Simulation summary

TiZrN2 [P4/mmm, no. 123], neutral nitrogen monovacancy (next to 2 Ti and 4 Zr), 32-atom cell, μi = μi(pure element) / SevenNet-l3i5 (machine-learned potential) / formation energy E_f: 3.0 eV
GaAlIn3P5 [Cm, no. 8] / PET-MAD-S 1.6 (machine-learned potential) / G_VRH: 36.89 GPa / E_Hill: 94.00 GPa / frequency of the highest optical mode at Γ in the computed cell: 419.2 1/cm / alloy formation enthalpy from the Imm2 parent compounds In3Al2P5 and In3Ga2P5: 0.284 meV atom⁻¹ / Hill-averaged Poisson ratio: 0.274 / estimated Vickers hardness (empirical correlation): 5.570 GPa
SnIn2CdO6 [P-3m1, no. 164], mercury replacing indium, with 12.5% mercury / rev-vdW-DF2 (remark: doubtful) / total magnetic moment per cell: 1.063 Bohr magnetons / highest spin moment of any atom: 0.135 Bohr magnetons
theta-CuAl2(101) surface [I4/mcm, no. 140], film thickness 5.7 Å / DFT-PBE / electron work function: 4.4 eV
TiNbRu2 [P4/mmm], (110) surface, 6.5 Å film / DFT-PBE (remark: doubtful: it includes the strain energy of another functional's geometry) / E_surf: 2.4 J/m^2
HgSc3NaSb3As [R3m, no. 160] / PET-OMat-S (machine-learned potential) / volume: 32 Å³/atom
zinc-blende InP [F-43m], (110) surface, 16.9 Å film / DFT-r2SCAN / conduction band minimum below the vacuum level: 4.1 eV [measured: electron affinity = 4.4 eV ((110) face, derived from the photoelectric threshold)]
Mg2AsI [P3m1] / DFT-PBEsol / lattice parameter a: 4.117 angstrom / c: 7.179 angstrom
hexagonal niobium disilicide(0001) surface, film thickness 6.6 Å / DFT-PBEsol / density of states within about 0.2 eV of the Fermi energy: 0.890 states/eV per atom
ZnMnPCl [R3m, no. 160], two-dimensional structure, 1 ML / PBE+D3(BJ) (remark: not the ground state) / theoretical bandgap energy: 0.0 eV
In6Te5S, two-dimensional structure / DFT-PBE (remark: doubtful: the cell and its end members may not have kept one structure) / mixing enthalpy ΔH_mix with respect to InTe and InS in the same 2D structure: 7.772 meV atom⁻¹
anatase-type SnO2 [I41/amd], (001) surface, 10.4 Å film / DFT-HSE06 (remark: doubtful: the step to a band edge, which was taken from another method's bands, may not hold here) / theoretical bandgap energy: 1.1 eV [measured: SnO2 (P42/mnm): band gap = 3.5 eV (n-type electrode)]
BaSrPbHfO6 [F-43m] / DFT-PBEsol / D_calc: 8.020 g/cm3 / ⟨dNN⟩: 2.236 angstrom / lattice parameter a: 8.365 angstrom / Ba–neighbour distance averaged over the 12 closest atoms: 2.958 angstrom / Sr–neighbour distance averaged over the 12 closest atoms: 2.958 angstrom
Na3K [Fm-3m, no. 225] / DFT-PBEsol / compression modulus: 7 GPa
GaAlAs2 [Cm], (010) surface, 10.1 Å film / DFT-PBE / valence band maximum below the vacuum level: 5.1 eV
titanium diantimonide (TiSb2) [I4/mcm, no. 140] / DFT-r2SCAN / lattice parameter a: 6.702 angstrom / c: 5.799 angstrom [measured: a = 6.649, c = 5.798 Å (tetragonal CuAl2-type, 298 K, single crystal X-ray diffraction)]
InY3N4 [I4/mmm, no. 139] / DFT-HSE06 / theoretical largest Eg near the Fermi energy: 1.841 eV / theoretical highest occupied to lowest unoccupied eigenvalue gap: 1.841 eV
SiGe7 [R3, no. 146] / MS2 (remark: doubtful: it includes the strain energy of another functional's geometry) / formation enthalpy: 0.1 eV/atom
ZnNa6Ge2(010) surface [C2/m, no. 12], film thickness 10.4 Å / vdW-DF (remark: doubtful) / electron work function: 2.6 eV
Al5As4Sb [R3m, no. 160] / PET-OMAD-S (machine-learned potential) (remark: without LO-TO splitting) / top zone-centre optical mode: 370 1/cm
ScGe2SbTe5 [P3m1] / DFT-HSE06 / theoretical largest Eg near the Fermi energy: 0.643 eV / theoretical highest occupied to lowest unoccupied eigenvalue gap: 0.643 eV
Cu6Pt [C2/m, no. 12] / DFT-PBE / volume: 13 Å³/atom
ZnMgSc4S8 [F-43m, no. 216], neutral zinc self-interstitial, 28-atom cell, μi = μi(pure element) / DFT (LDA) (remark: doubtful: it includes the strain energy of another functional's geometry) / formation energy E_f: 1.1 eV
B2Al3P4As [R3m, no. 160], silicon replacing phosphorus (site 2 of 4), 1/16 substitution / r2SCAN+D3(BJ) (remark: doubtful: the moment doesn't fit the electron count, so bands are partly filled on this k-mesh) / total magnetic moment per cell: 0.509 Bohr magnetons / highest spin moment of any atom: 0.031 Bohr magnetons